Calculated properties

Task: estimate the SevenNet-l3i5 (machine-learned potential) result for rhombohedral MgY<sub>2</sub>SiSe<sub>6</sub> (space group #148).
Answer: volume 25 Å³/atom

Q: What does r²SCAN-L give for SrCaNi8Sn4 (space group I422)?
A: The volume is 17 Å³/atom.

Q: What does DFT-r2SCAN give for In6GaN2Sb5 (space group R3m)?
A: The volume is 29 Å³/atom.

Q: What does DFT (LDA) give for tetragonal Zn<sub>2</sub>N (space group #136)?
A: The volume is 12 Å³/atom.

Task: estimate the DFT-PBEsol result for cubic TaAg (space group #221).
Answer: volume 17 Å³/atom

Experiment gives C4H3BrN2 (P21/c) at ambient pressure a volume of 12.61 Å³/atom (193 K, diffraction).
Task: estimate the HSE06+D3(BJ) result for monoclinic C<sub>4</sub>H<sub>3</sub>BrN<sub>2</sub> (space group #14) (at 2 gigapascals).
Answer: volume 11 Å³/atom

Q: What does DFT-PBEsol give for cubic TiRu<sub>2</sub>Si (space group #225) (uniaxially strained by +1% along [110])?
A: The volume is 13 Å³/atom.

Task: estimate the DFT-HSE06 result for orthorhombic LaTaN<sub>2</sub>O (space group #69) (under biaxial strain of +1% in the (100) plane).
Answer: volume 13 Å³/atom